Q: What does HSE06 hybrid DFT give for CaIn2GeCl6 (space group R3)?
A: The calculated bandgap is 4.39 eV.

Task: estimate the HSE06 hybrid DFT result for CdZrN2 (space group I41/amd, #141) (+0.5% [001] uniaxial strain).
Answer: a-axis lattice constant 4.537 Å, cell length c 10.04 Å, calculated density 7.447 g/cm³, ⟨dNN⟩ 2.228 Å, smallest first-neighbour distance of nitrogen 2.208 Å and distance from N to its farthest first-shell neighbor 2.288 Å

Task: estimate the HSEsol result for Ru3GaGe2 (space group P6/mmm, #191) (30% unlike-species pairs, P6/mmm ordering) (remark: doubtful: it includes the strain energy of another functional's geometry).
Answer: energy relative to the P6/mmm ordering with 60% unlike pairs 103.1 meV/atom

Task: estimate the GGA-PBEsol result for ordered Mg0.5Hg0.5S (space group Cm, #8) (+1% (001) biaxial strain).
Answer: E(ε) − E(0) 0.882 meV/atom and ⟨σ∥⟩ (tension positive) 0.611 GPa

Q: What does HSE12 give for C4H16B5NO11 (space group P1) (-1.5% biaxial strain in the (001) plane)?
A: The me* is 0.72 m₀.

Q: What does DFT-LDA give for Hf4Zr2GaBi2 (space group Amm2, #38)?
A: The average DOS within approximately ±0.2 eV of the Fermi level is 0.359 states/eV per atom.

Task: estimate the GGA-PBEsol result for CoPt4Ni2Cu (space group P4mm, #99).
Answer: calculated bandgap 0.00 eV

Task: estimate the vdW-DF-cx result for CoPt3 (space group Pm-3m, #221) (-1% (110) biaxial strain).
Answer: magnetic moment 0.68 μB/atom
When unstrained Co0.25Pt0.75 (Pm-3m) is measured, the saturation moment per atom is 0.7 μB.